First-principles data

Formula & Space group & Method & Remark & Result & measured \\
\hline
Cs2AgCrBr6 & Fm-3m & r2SCAN+U & - & ΔH$_f$ -1.34 eV/atom & - \\
Br$_3$GaLa$_3$ & Pm$\bar{3}$m & PBE & - & ΔH$_f$ -1.41 eV/atom & - \\
B$_3$Os$_2$ & P6$_3$/mmc & PBE & - & shear modulus 202 GPa; E 506 GPa & - \\
Cl$_2$Eu$_2$O$_7$Ta$_2$ & C2/m & r2SCAN & the magnetic order is undecided & magnetic moment 0.92 μB/atom & - \\
potassium hexabromoosmate & I4/mmm & r2SCAN+rVV10 & - & cell volume per atom 29.8 Å³/atom & K2OsBr6 (Fm-3m): volume = 30.35 Å³/atom (diffraction) \\
La2NiRuO6 & P21/c & r2SCAN+U & - & density 7.19 g/cm^3; energy relative to competing phases -17 meV/atom & - \\
Cl$_2$La$_2$O$_4$Th & I4/mmm & r2SCAN & - & cell volume per atom 17.9 Å³/atom & - \\
Bi$_2$PbS$_4$ & R$\bar{3}$m & r2SCAN & - & ΔH$_f$ -0.48 eV/atom & - \\
AsFe$_3$ & Pm$\bar{3}$m & PBE & - & density 7.98 g/cm^3; energy relative to competing phases 122 meV/atom; cohesive energy 4.41 eV/atom; density of states at the Fermi energy 0.82 per eV per atom & - \\
Eu2TiO4 & I4/mmm & PBEsol & - & PBEsol band gap excluding f states (at the Hubbard-I valence) 1.8 eV & - \\
F$_2$H$_4$O$_2$P$_2$ & Cmme & r2SCAN+rVV10 & - & density 2.19 g/cm^3; cohesive energy 3.73 eV/atom & - \\
Fe5O8 & C2/m & r2SCAN+U & - & ΔH$_f$ -1.54 eV/atom & - \\
RbLuW2O8 & P4/nnc & HSE06 & - & cell volume per atom 15.2 Å³/atom & - \\
NaPt2AlO6 & P63/mcm & r2SCAN & - & ΔH$_f$ -1.48 eV/atom & - \\
Be$_3$O$_4$Pb & P$\bar{6}$2c & PBE & - & calculated E$_g$ 3.40 eV & - \\
Li$_2$S$_4$SiZn & I$\bar{4}$ & DD-RSH-CAM with spin-orbit coupling & - & calculated excess of the smallest direct bandgap over the fundamental bandgap at the DD-RSH-CAM level 0.08 eV & - \\